{"compound": "tetragonal Sr₃Ru₂O₅Br₂", "space_group": "I4/mmm, #139", "method": "GGA-PBE", "average DOS within approximately ±0.4 eV of the Fermi level [states/eV per atom]": 0.617}
{"compound": "zinc-blende AlP", "space_group": "F-43m, #216", "system": "ε = +1.6% along [110], all other strain components zero", "method": "GGA-PBE", "theoretical energy gap [eV]": 1.52, "observed": "unstrained AlP (F-43m): band gap 2.45 eV (300 K)"}
{"compound": "monoclinic W₂As₃", "space_group": "C2/m, #12", "method": "PET-OMat-S (machine-learned potential)", "volume per atom [Å³/atom]": 17.8}
{"compound": "MgZn5O6", "space_group": "Cm", "system": "-0.8% biaxial strain in the (001) plane", "method": "GGA-PBE", "electron effective mass m* [mₑ]": 0.18}
{"compound": "orthorhombic YRe₂SiC", "space_group": "Cmcm, #63", "system": "+4.5% [001]/[010] shear strain", "method": "GGA-PBEsol", "average distance from each atom to its closest neighbor [Å]": 2.188, "shortest center-to-vertex distance in the Re coordination polyhedron [Å]": 1.905, "distance from rhenium to the furthest atom in its first coordination sphere [Å]": 1.979}
{"compound": "hexagonal Fe₂SeTe", "space_group": "P-6m2, #187", "method": "r²SCAN", "magnetic moment [μ_B/atom]": 1.18}
{"compound": "monoclinic YGa₂AlN₄", "space_group": "Pm, #6", "method": "GGA-PBE", "directionally averaged hole effective mass (harmonic mean) [mₑ]": 2.902}
{"compound": "fluorite CaF₂", "method": "GGA-PBEsol", "lattice constant a [Å]": 5.418, "ρ [g/cc]": 3.260, "average distance from each atom to its closest neighbor [Å]": 2.346, "observed": "a = 5.45 Å, density 3.18 g/cm³ (CaF2 type)"}
{"compound": "rhombohedral Al₂AsSb", "space_group": "R3m, #160", "method": "GGA-PBE", "electron effective mass m* [mₑ]": 0.09}
{"compound": "rhombohedral SnSi₄C₅", "space_group": "R3m, #160", "method": "PET-OMat-S (machine-learned potential)", "elastic stiffness coefficient c44 [GPa]": 132.9, "Hill-averaged Poisson ratio": 0.167, "empirical-model Hv [GPa]": 23.17, "longitudinal sound velocity v_l (polycrystalline) [km/s]": 9.599, "aggregate shear-wave velocity V_S [km/s]": 6.070, "Debye temperature derived from elastic moduli [K]": 878.2}
{"compound": "tetragonal HfO₂", "space_group": "P4₂/nmc, #137", "system": "-0.5% (001) biaxial strain", "method": "GGA-PBEsol", "volume per atom [Å³/atom]": 10.7, "observed": "unstrained HfO2 (P21/c): volume 11.53 Å³/atom (diffraction)"}
{"compound": "rhombohedral Ag₂I₃", "space_group": "R-3c, #167", "method": "GGA-PBEsol", "average DOS within approximately ±0.2 eV of the Fermi level [states/eV per atom]": 1.011}
{"compound": "orthorhombic NbCoCu", "space_group": "Imma, #74", "system": "ε = +2.4% along [001], all other strain components zero", "method": "GGA-PBEsol", "average DOS within approximately ±0.2 eV of the Fermi level [states/eV per atom]": 1.302, "spin polarization near the Fermi level [%]": 6.97, "max. atomic spin moment m_s [μ_B]": 0.274, "E_strained − E_unstrained [meV/atom]": 6.567, "σ_uniaxial (tensile > 0) [GPa]": 7.072}
{"compound": "hexagonal InGa₂As₃", "space_group": "P6₃mc, #186", "method": "SevenNet-l3i5+D3(BJ) (machine-learned potential)", "volume per atom [Å³/atom]": 24.8}
{"compound": "orthorhombic Na₃LiBrCl₃", "space_group": "Imm2, #44", "method": "GGA-PBE", "energy per atom referenced to the R3m atomic arrangement [meV/atom]": 1.325}
{"compound": "trigonal GeSi₁₄C", "space_group": "P3m1, #156", "method": "PET-OMat-S (machine-learned potential)", "ΔE_f [eV per atom]": 0.14}
{"compound": "In3Al2AsSb4", "space_group": "R3m", "method": "PET-MAD-S 1.6 (machine-learned potential)", "ΔE_f [eV per atom]": -0.25}
{"compound": "RbKO", "space_group": "P4/nmm", "method": "GGA-PBEsol", "electron effective mass m* [mₑ]": 0.40}
{"compound": "rhombohedral Fe₄CSi₃", "space_group": "R3, #146", "method": "LDA", "ΔE_f [eV per atom]": -0.33}
{"compound": "β-Si₃N₄", "space_group": "P6₃/m, #176", "system": "(0001) in-plane biaxial strain of +2%, no out-of-plane cell relaxation", "method": "HSE06@PBE", "theoretical energy gap [eV]": 5.76, "observed": "unstrained Si3N4 (amorphous): band gap 5.0 eV (stoichiometric)"}
{"compound": "tetragonal Pb₂SeTe", "space_group": "P4mm, #99", "system": "+1% axial strain in the [001] direction", "method": "MACE-MPA-0 (machine-learned potential)", "volume per atom [Å³/atom]": 33.6}
{"compound": "CsRbF2", "space_group": "P4/mmm", "method": "GGA-PBE", "electron effective mass m* [mₑ]": 0.43}
{"compound": "InGa4As5", "space_group": "Imm2", "method": "PET-OMat-S+D3(BJ) (machine-learned potential)", "volume per atom [Å³/atom]": 24.0}
{"compound": "tetragonal Sn₂HfRuO₆", "space_group": "P4/mmm, #123", "method": "GGA-PBEsol", "volume per atom [Å³/atom]": 12.8}